(100)-oriented orthorhombic Sb2OS2 surface [Cmc21, No. 36], t_film = 7.7 Å by HSE06 hybrid DFT (remark: doubtful: the cells may differ in a second way, such as a distortion that only some of them made, so their differences needn't come from the stated change) -> conduction band minimum below the vacuum level 3.7 eV
(010)-oriented orthorhombic NiYbC2 surface [Amm2, No. 38], t_film = 4.5 Å by r2SCAN meta-GGA (remark: 4f levels left out) -> conduction band minimum below the vacuum level 3.6 eV
(100)-oriented tetragonal Al2CaSe4 surface [I422, No. 97], t_film = 14.9 Å by mTASK -> conduction band minimum below the vacuum level 1.9 eV
MoReS4 [Cm], sheet, 1 layer by rVV10 -> conduction band minimum below the vacuum level 4.5 eV
Y2OS2 [P21/c], (001) surface, 6.7 Å film by r2SCAN+rVV10 -> conduction band minimum below the vacuum level 3.4 eV
(11-20)-oriented trigonal Bi2CaO6 surface [P-31m, No. 162], t_film = 5.5 Å by DFT-LDA -> conduction band minimum below the vacuum level 6.6 eV
SnTiS3Se, neutral tin-on-titanium antisite defect (SnTi) (next to 4 S and 2 Se) in a sheet, 36-atom supercell by DFT (PBEsol) (remark: doubtful) -> conduction band minimum below the vacuum level 5.6 eV
(11-20)-oriented rhombohedral Li2RbSbBr6 surface [R-3, No. 148], t_film = 10.3 Å by DFT (PBEsol) -> conduction band minimum below the vacuum level 3.8 eV
Ba2Cu2O3, (100) film, about 13 Å thick (on the ordered crystal's own axes) by DFT (PBEsol) -> conduction band minimum below the vacuum level 1.7 eV
(100)-oriented double perovskite WCoSr2O6 surface [I4/m, No. 87], t_film = 11.0 Å by r2SCAN meta-GGA (remark: not the ground state) -> conduction band minimum below the vacuum level 4.2 eV
WMoS3Se, sheet by mTASK (remark: doubtful) -> conduction band minimum below the vacuum level 3.9 eV
(010)-oriented monoclinic AuK5Cl4 surface [C2/m, No. 12], t_film = 8.9 Å by DFT-LDA -> conduction band minimum below the vacuum level 1.9 eV
alpha-GeS, 2D sheet, thickness of 4 layers by rev-vdW-DF2 -> conduction band minimum below the vacuum level 3.8 eV [experimental value: GeS (Pnma): electron affinity 4.11 eV (photoemission ionisation energy minus band gap)]
YI3, lanthanum substitutional on yttrium (LaY) in a sheet, 1 of 8 replaced by vdW-DF-cx -> conduction band minimum below the vacuum level 3.6 eV
(100)-oriented orthorhombic InBiO3 surface [Pna21, No. 33], t_film = 11.9 Å by EV93 -> conduction band minimum below the vacuum level 2.7 eV
SrHI, 2D sheet by r2SCAN meta-GGA -> conduction band minimum below the vacuum level 2.3 eV
Zn3S2Te [Imm2], (010) surface, 11.9 Å film by DFT-LDA -> conduction band minimum below the vacuum level 4.2 eV
(001)-oriented monoclinic Ag2SrTe2 surface [C2/c, No. 15], t_film = 10.1 Å by DFT (PBEsol) -> conduction band minimum below the vacuum level 3.3 eV
PbHfO3 [C2/m], (110) surface, 14.9 Å film by r2SCAN meta-GGA -> conduction band minimum below the vacuum level 2.3 eV
(010)-oriented monoclinic Cd5MgTe6 surface [Cm, No. 8], t_film = 6.9 Å by HSE06 hybrid DFT -> conduction band minimum below the vacuum level 3.5 eV
TlAu3O6 [C2/m], sheet, 2 layers by r2SCAN+rVV10 -> conduction band minimum below the vacuum level 5.2 eV
(11-20)-oriented hexagonal LaSF surface [P-6m2, No. 187], t_film = 8.2 Å by DFT-LDA -> conduction band minimum below the vacuum level 3.7 eV
(001)-oriented cubic HfCdF6 surface [Fm-3m, No. 225], t_film = 8.4 Å by HSE06 hybrid DFT -> conduction band minimum below the vacuum level 3.9 eV
(101)-oriented tetragonal YLiS2 surface [I41/amd, No. 141], t_film = 9.7 Å by HISS -> conduction band minimum below the vacuum level 3.0 eV